Calculated properties

r²SCAN gives BaSiN2 (I-42d) (+2.4% biaxial strain in the (110) plane) a volume of 15 Å³ per atom. Experimentally, unstrained BaSiN2 (Cmce) has a volume of 15.09 Å³/atom (150 K, diffraction).
r²SCAN gives LuNbO4 (Pban) a volume of 12 Å³ per atom.
GFN1-xTB (tight binding) gives In₇P₅Sb₂ (R3m) a volume of 28 Å³ per atom.
HISS+SOC predicts that Ba2AuSb (Fm-3m) has a volume of 35 Å³ per atom.
GAM gives In2NP (P3m1) a volume of 21 Å³ per atom.
PET-OMat-S (machine-learned potential) gives ZrNiAs (P6₃/mmc) a volume of 16 Å³ per atom.
PBEsol gives orthorhombic perovskite SrZrO₃ (Pnma) (biaxially strained by -1% in the (001) plane) a volume of 14 Å³ per atom. In experiments on unstrained SrZrO3 (Pnma), the volume is 13.79 Å³/atom (diffraction).
optB86b-vdW gives Mg₂CdSe₂Te (Cmc2₁) a volume of 29 Å³ per atom.
r²SCAN predicts that MgTe (Fm3̄m) (biaxially strained by +1% in the (001) plane) has a volume of 27 Å³ per atom. Experimentally, unstrained MgTe (P63mc) has a volume of 32.42 Å³/atom (diffraction).
PBEsol gives TaAgCu2 (P4/mmm) a volume of 14 Å³ per atom.
LDA predicts that C2I4S2 (P21/c) has a volume of 28 Å³ per atom.
BEEF-vdW gives N (P63/mmc) (+4.5% uniaxial strain along [11-20]) a volume of 22 Å³ per atom.